Simulation summary

crystal & space group & system & method & remark & result & measured \\
\hline
V9Os3Ir2B22 & P-6m2 & (10-12) surface & r²SCAN & - & surface energy per unit area 3.34 J/m² & - \\
MnGa₄ & Im3̄m & - & r²SCAN & - & modulus of rigidity 68 GPa; elastic modulus 162 GPa & - \\
Sr₃NiO₅ & C2/m & - & r2SCAN+U & - & volume 13.8 Å3/atom & - \\
(111) Fe₂AlB₂ MAB phase surface & - & - & GGA-PBEsol & - & surface energy per unit area 2.10 J/m² & - \\
MoS₂ & P6̄m2 & - & r2SCAN+D4 & - & volume 19.8 Å3/atom & MoS2 (R3m): volume 17.68 Å³/atom (diffraction) \\
CaB₂C₂ & Cmce & - & r2SCAN+rVV10 & - & volume 11.2 Å3/atom & - \\
TaNbSb2 & P21/m & - & r2SCAN+rVV10 & - & volume 21.1 Å3/atom & - \\
TiGeO₂ & P2/m & - & r2SCAN+U & - & crystal density 4.06 g/cm3; ΔE vs. competing phases 170 meV atom⁻¹; electronic DOS g(E_F) 0.05 per eV per atom & - \\
W4Tc & I4/m & (431) surface & r²SCAN & - & surface energy per unit area 3.47 J/m² & - \\
Zn₃NiS₅ & Cmc2₁ & - & r2SCAN+rVV10 & - & volume 18.1 Å3/atom & - \\
Sc2Te2Se & P-1 & - & r2SCAN+rVV10 & - & volume 27.8 Å3/atom & - \\
IrZn2Sb & Pnma & - & r2SCAN+rVV10 & - & formation energy from the elements -0.18 eV/atom & - \\
CoSn₂Si₂ & P4̄m2 & - & r²SCAN & - & volume 18.2 Å3/atom & - \\
(0001) YCuS₂ surface & P3m1 & - & r²SCAN & may be polar & surface energy per unit area 0.50 J/m² & - \\
Ta₂Ni₈Cu₂Zn₅Al₃ & P4/mmm & - & r²SCAN & - & modulus of rigidity 65 GPa; elastic modulus 172 GPa & - \\
Mn₄Ni₃Cu₈Au & P4/mmm & - & r²SCAN & - & K_0 148 GPa & - \\
NaTi₂Ge₂NOF₁₈ & P1 & - & GW (G₀W₀@r2SCAN) & - & calculated band gap 7.69 eV & - \\
MgCuZn₃ & Cm & - & r²SCAN & - & formation energy from the elements -0.13 eV/atom & - \\
NbO & P4/m & - & r²SCAN & - & volume 13.7 Å3/atom & NbO (Pm-3m): volume 12.44 Å³/atom (diffraction) \\
Au₂RuSe₃ & Pm & - & r2SCAN+rVV10 & - & crystal density 9.68 g/cm3; ΔE vs. competing phases 69 meV atom⁻¹; cohesive energy (E_coh) 3.97 eV/atom; electronic DOS g(E_F) 0.13 per eV per atom & - \\
ZrOSe & Pnma & - & r2SCAN+rVV10 & - & crystal density 5.65 g/cm3; cohesive energy (E_coh) 6.49 eV/atom & - \\
Zn2AuSbO6 & P21/c & - & r2SCAN+rVV10 & - & crystal density 7.85 g/cm3; ΔE vs. competing phases 54 meV atom⁻¹; cohesive energy (E_coh) 3.97 eV/atom & - \\
MgZrSnO₄ & P2₁/c & - & r2SCAN+rVV10 & - & crystal density 5.26 g/cm3 & - \\
MgZnSnSb2Te & P3m1 & - & r2SCAN+rVV10 & - & modulus of rigidity 19 GPa; elastic modulus 50 GPa & - \\